* HfN (P63/mmc): PBE N(E) within ~0.2 eV of EF 0.352 states/eV per atom, mean magnitude of the group velocity on the Fermi surface 5.797 10⁵ m/s
* B1 LiCl: r²SCAN+D3(BJ) ρ 2.202 g/cm³, cell length a 5.038 angstrom, shortest interatomic distance involving Li 2.519 angstrom; vs expt.: density 2.07 g/cm³ (cubic, 298 K), a = 5.13 Å (cF8)
* InGa2Al3N6 (P3m1), -2% uniaxial strain along [0001]: PET-OMat-S (machine-learned potential) strain energy Es 4.532 meV atom⁻¹, axial stress under uniaxial loading (tensile positive) -5.973 GPa
* ordered WS1.25Te0.75 (Pm), pressurized to 1 GPa: SevenNet-0+D3(BJ) (machine-learned potential) volume 19.7 Å³ per atom
* BaFe2F8 (I422): PBE+U cell length a 5.358 angstrom, lattice parameter c 12.47 angstrom
* WSiC2 (P3m1), -1% (0001) biaxial strain: SevenNet-0 (machine-learned potential) strain energy Es 2.004 meV atom⁻¹, half-trace of the in-plane stress tensor (compression negative) -2.861 GPa
* SnTiSe3Te, nanosheet: PBEsol enthalpy of formation -0.59 eV atom⁻¹
* AlN: PBEsol Debye temperature from elastic constants 917.2 K; vs expt.: Debye temperature 950 K (hexagonal, from elastic constants, from polycrystalline elastic constants)
* rhombohedral BaTiO3, +1.5% (0001) biaxial strain: PET-OMAD-S (machine-learned potential) volume 13.1 Å³ per atom; vs expt.: unstrained BaTiO3 (R3m): volume 12.83 Å³/atom (diffraction)
* Ga7P6As (Cm): GFN1-xTB (tight binding) volume 22.7 Å³ per atom
* Ba2TiPbO6 (Amm2), -1.5% uniaxial deformation along [100]: PBEsol CBM effective mass 0.79 m₀
* ordered Sr0.5Ca0.5CoO2 (I4/mmm): PBE enthalpy of formation -1.81 eV atom⁻¹
* MgAg3 (Pm-3m), constrained to the MgPd3 lattice: r2SCAN N(E) within ~0.2 eV of EF 0.253 states/eV per atom, mean magnitude of the group velocity on the Fermi surface 13.39 10⁵ m/s
* KB12Si (P4/mmm): SevenNet-l3i5 (machine-learned potential) volume 10.4 Å³ per atom
* Ag3AsO4 (P-43n): r2SCAN ρ 6.622 g/cm³, average nearest-neighbor distance ⟨dNN⟩ 1.959 angstrom, cell length a 6.144 angstrom, average distance from the As site to its 4 nearest neighbors 1.711 angstrom; vs expt.: density 6.657 g/cm³ (298 K), a = 6.132 Å (H2_1, 90 K, diffraction)
* WReS2Se2 (P-6m2): r2SCAN N(E) within ~0.2 eV of EF 0.311 states/eV per atom, near-EF spin polarization 64.78 %, largest local magnetic moment (spin contribution) 0.744 μB